At the DFT (r2SCAN) level, NaTlO (P63mc, #186) ((0001) biaxial strain, ε = -0.5%) shows a calculated band gap Eg of 1.35 eV. According to PW91, Hf3ZrO8 (Amm2) has a calculated band gap Eg of 4.43 eV. According to PBE0@PBE, InGaS3 (C2/m, #12) has a calculated band gap Eg of 2.25 eV. In the lab, InGaS3 (P61) shows a band gap of 2.73 eV (imaging spectroscopic ellipsometry). According to DFT-LDA, TiSSe (P-3m1, #164) (in the unit cell of MoSSe) has a calculated band gap Eg of 0.00 eV. According to HSEsol, GaScAl2O6 (Imm2) has a calculated band gap Eg of 4.41 eV. At the HSE06@PBE level, rhombohedral BiAlO3 (R3c, #161) ((0001) biaxial strain, ε∥ = -3%, ε⊥ = 0) shows a calculated band gap Eg of 3.93 eV. At the PBE+D3(BJ) level, CuBiSCl2 (Cmcm, #63) (ε = +2% along [100], all other strain components zero) shows a calculated band gap Eg of 0.56 eV. In the lab, unstrained CuBiSCl2 (Cmcm) shows a band gap of 1.44 eV (polycrystal, optical transmission). According to DFT-LDA, Mo3Ag (P2/m, #10) has a calculated band gap Eg of 0.00 eV. At the LDA (VWN) level, beta-lithium aluminide (Fd-3m, #227) ((111) biaxial strain, ε = +1%) shows a calculated band gap Eg of 0.00 eV. In the lab, unstrained LiAl (NaTl type, Fd-3m) shows a band gap of 0 eV (metallic, no gap). At the PBE+D3 level, In3GaS4 (Cm) (on the lattice of In3GaSe4) shows a calculated band gap Eg of 0.45 eV. At the PBE0 level, cubic perovskite potassium nickel trifluoride (Pm-3m, #221) ((001) biaxial strain, ε = +1.5%) (remark: not the ground state) shows a calculated band gap Eg of 5.91 eV. In the lab, unstrained KNiF3 (cubic perovskite, Pm-3m) shows a band gap of 6.2 eV (approximate value). According to LAK, Zr2Ni2Ge3Si (Pm, #6) ([100], [010] shear strain component = +5.4%) has a calculated band gap Eg of 0.00 eV.